Simulation summary

| Crystal | Symmetry | Case | Method | Calculated band gap [eV] | lab value |
|---|---|---|---|---|---|
| MoSeS | P-3m1, No. 164 | free-standing 2D crystal, 1L nanosheet | rSCAN | 1.74 | MoSeS (P3m1): band gap = 1.96 eV (film, 1 layer, 13 K, scanning tunnelling spectroscopy) |